When orthorhombic TaRuNiCu in Pmmm, orthorhombic (on the lattice of TaRuPtCu) is calculated with r2SCAN, the density of states N(E) averaged over approximately EF ± 0.2 eV is 0.242 states/eV per atom, the largest local spin magnetic moment μ_spin is 0.000 Bohr magnetons, the direction-averaged Drude plasma frequency is 2.620 eV and the direction-averaged resistivity scaling figure of merit (ρ0λ) is 37.24 10⁻¹⁶ Ω m². We ran PBEsol on epsilon-TiO and found that its lowest zone-center optical phonon frequency (negative if imaginary) is 253.6 cm⁻¹. When tetragonal Ba5Bi2OSe in P4/mmm, tetragonal is calculated with PBEsol, the orientationally averaged effective hole mass (harmonic average) is 0.160 mₑ, the Voigt–Reuss–Hill shear modulus is 20.49 GPa, the Hill-averaged Young's modulus is 51.61 GPa, the second-order elastic constant C11 is 68.75 GPa and the second-order elastic constant C12 is 19.83 GPa. When tetragonal ZrTi2CuO in I4/mcm, tetragonal (on the lattice of ZrTi2PdO) is calculated with PBEsol+DMFT, the theoretical bandgap is 0.0 eV. When monoclinic ordered Cs1.5Rb0.5AuAs0.5P0.5 in Pm, monoclinic is calculated with PBEsol, the atomic volume is 34 Å³/atom. We ran HSE06 on AlB2-type MnB2 in P6/mmm (+0.75% uniaxial strain along [1-100]) and found that its atomic volume is 8 Å³/atom. Experiment gives unstrained MnB2 (P6/mmm) a volume of 7.93 Å³/atom (diffraction). We ran PBEsol on Cu3Pt in R-3m (on the lattice of Cu3Ni) and found that its lowest zone-center optical phonon frequency (negative if imaginary) is -41.14 cm⁻¹. We ran PBEsol on monoclinic HfZr5Al3N3 in Cm, monoclinic and found that its lowest zone-center optical phonon frequency (negative if imaginary) is 110.8 cm⁻¹. When Ge3C in P3m1 is calculated with TM, the E_f is 0.5 eV atom⁻¹. When trigonal ordered InSn0.5Ge0.5Te3 in P31m, trigonal is calculated with TPSS (remark: doubtful: it includes the strain energy of another functional's geometry), the E_f is -0.2 eV atom⁻¹. We ran r2SCAN on rhombohedral ordered Hg0.5Zn0.5S in R3m, rhombohedral and found that its atomic volume is 23 Å³/atom. When NbAuAl in P63/mmc is calculated with r2SCAN, the a is 4.438 angstrom, the unit cell dimension c is 5.876 angstrom, the density is 10.50 g/cc, the ⟨dNN⟩ is 2.688 angstrom and the minimum Au–neighbor distance d_min is 2.562 angstrom. We ran r2SCAN on orthorhombic Sr2CdP2 in Cmc21, orthorhombic and found that its lowest zone-center optical phonon frequency (negative if imaginary) is 73.34 cm⁻¹. When hexagonal BaPdP in P63/mmc, hexagonal is calculated with PET-MAD-S 1.6 (machine-learned potential), the second-order elastic constant C44 is 31.32 GPa, the νH is 0.319, the speed of sound (longitudinal, polycrystalline) is 4.167 km s⁻¹, the aggregate shear-wave velocity VS is 2.151 km s⁻¹ and the θD from elastic constants is 247.6 K. We ran r2SCAN on tetragonal SnSi5 in I-4m2, tetragonal (on the lattice of GeSi5) and found that its ⟨dNN⟩ is 2.343 angstrom and its average Sn-site bond length (4 nearest neighbors) is 2.485 angstrom. We ran r2SCAN on LuCoZn in Imma and found that its lowest zone-center optical phonon frequency (negative if imaginary) is 70.74 cm⁻¹. We ran PBEsol on monoclinic Cu2HgSnSe2STe in Cm, monoclinic and found that its speed of sound (longitudinal, polycrystalline) is 3.735 km s⁻¹, its aggregate shear-wave velocity VS is 1.815 km s⁻¹ and its θD from elastic constants is 209.1 K. We ran r2SCAN+rVV10 on CaB2Se4 in Cccm (remark: doubtful) and found that its orientationally averaged effective hole mass (harmonic average) is 0.521 mₑ. We ran r2SCAN on LuO3 in Cmcm (-2% biaxial strain in the (001) plane) and found that its lowest zone-center optical phonon frequency (negative if imaginary) is -316.2 cm⁻¹. When tetragonal CrN in I4/mmm, tetragonal is calculated with HSE06, the atomic volume is 9 Å³/atom. Measurements on CrN (Fm-3m) find a volume of 8.92 Å³/atom (diffraction). When tetragonal ordered Mg0.5Hg0.5S in P-4m2, tetragonal is calculated with r2SCAN, the theoretical minimum direct energy gap is 1.514 eV. We ran r2SCAN on monoclinic Ti2RuSi2 in C2/m, monoclinic and found that its a is 6.335 angstrom, its b is 7.632 angstrom, its unit cell dimension c is 3.776 angstrom, its density is 5.730 g/cc, its ⟨dNN⟩ is 2.454 angstrom and its average distance from Ru to its 4 nearest neighbors is 2.344 angstrom. When hexagonal Mo3Ru2Ni in P-6m2, hexagonal is calculated with PBEsol, the E_f is 0.1 eV atom⁻¹. We ran PET-OMAD-S (machine-learned potential) on cubic ordered Mg0.75Zn1.25Ge in P-43m, cubic and found that its atomic volume is 19 Å³/atom.